First-principles data

| compound | symmetry | system | theory | result | lab value |
|---|---|---|---|---|---|
| linzhiite (iron disilicide) | - | +1% uniaxial strain parallel to [001] | HSE06 | calculated electronic band gap 0.00 eV | unstrained FeSi2 (beta (orthorhombic), Cmce): band gap = 0.81 eV (single crystal, 4 K, optical transmission) |
| LaY3O4F4 | I4mm | - | r2SCAN | harmonic mean of the directional hole effective masses 2.394 m_0; maximum zone-centre vibrational frequency of the computational cell 600.7 cm^-1 | - |
| trigonal V-Ru compound V$_2$Ru | P-3m1, no. 164 | - | PBEsol | mean density of states in a window of roughly ±0.2 eV centred on E$_F$ 0.575 states/eV per atom; G$_{VRH}$ 115.7 GPa; E$_{VRH}$ 302.0 GPa; elastic tensor component C$_{11}$ 402.6 GPa; elastic tensor component C$_{12}$ 176.7 GPa; elastic tensor component C$_{13}$ 193.3 GPa | - |
| cubic Al$_8$P$_7$As | F-43m, no. 216 | - | HISS | calculated min. direct gap 2.436 eV | - |
| rhombohedral mercuric hexafluorosilicate (HgSiF$_6$) | R-3, no. 148 | - | AM05 | m$_e$* 0.62 m_0 | - |
| monoclinic iron lanthanum titanium oxide FeLa$_2$TiO$_6$ | P2$_1$/c, no. 14 | - | PBEsol | E$_{form}$ -2.96 eV per atom | - |
| monoclinic RbC$_2$N$_2$Br | C2/m, no. 12 | (001) biaxial strain, ε = -2.25% | PBEsol | unit-cell parameter a 7.725 Å; b 4.527 Å; c 9.663 Å; density 2.182 g cm⁻³; mean NN distance 1.626 Å; shortest Br–neighbor distance in the first coordination shell 2.096 Å | - |
| trigonal Ga$_5$AlN$_4$As$_2$ | P3m1, no. 156 | - | r2SCAN | E$_{form}$ -0.35 eV per atom | - |